[PBE+D3(BJ)] ordered W0.5Mo0.5S1.75Se0.25 (space group Cm, No. 8), -2.4% isotropic strain within the (100) plane: calculated smallest direct gap = 1.321 eV
[HSE06@PBE] ordered Mg0.25Cd0.25Zn0.5O (space group Pm, No. 6), +2% isotropic strain within the (100) plane: calculated smallest direct gap = 2.327 eV
[HSE06@PBE] LiBaLaTeO6 (space group F-43m): calculated smallest direct gap = 5.685 eV
[HSE06@PBE] Ga2 In1 N3 (space group R3, No. 146), uniaxial ε_[0001] = +1.6%, ε⊥ = 0: calculated smallest direct gap = 1.778 eV
[PBE+D3(BJ)] ordered W0.5Mo0.5S2 (space group P-6m2, No. 187), +2% biaxial strain parallel to (0001), zero out-of-plane strain: calculated smallest direct gap = 1.330 eV; vs experiment: unstrained W0.5Mo0.5S2 (alloy, 2H, P63/mmc): smallest direct gap 1.94 eV (80 K, reflectance spectroscopy)
[HSE06@PBE] O3 Pd1 Sr2 (space group Immm, No. 71): calculated smallest direct gap = 2.232 eV
[PBE0] ordered AlP0.5As0.5 (space group P3m1, No. 156): calculated smallest direct gap = 3.316 eV
[optB88-vdW] O2 Si1 (space group Ima2, No. 46), uniaxially strained by -2% along [100]: calculated smallest direct gap = 6.469 eV; vs experiment: unstrained O2 Si1 (P42/mnm): optical gap 8.75 eV (single crystal, 290 K, optical absorption threshold)
[PBE0@PBE] KPd2O3 (space group R-3m), +1% biaxial strain in the (0001) plane: calculated smallest direct gap = 2.677 eV
[GW (G₀W₀@PBE)] Cl1 Cs1 I2 Sn1 (space group Pmmm, No. 47), uniaxial ε_[010] = -1.5%, ε⊥ = 0: calculated smallest direct gap = 2.651 eV
[r²SCAN] CaAl2Si2-type BaCd2As2 (space group P-3m1): calculated smallest direct gap = 0.653 eV; vs experiment: band gap 0.73 eV (powder, photoluminescence)
[LDA] WMoSe3Te (space group P3m1), +2% biaxial strain in the (0001) plane (remark: doubtful: the gap is so narrow that the bands may be crossed or inverted): calculated smallest direct gap = 0.611 eV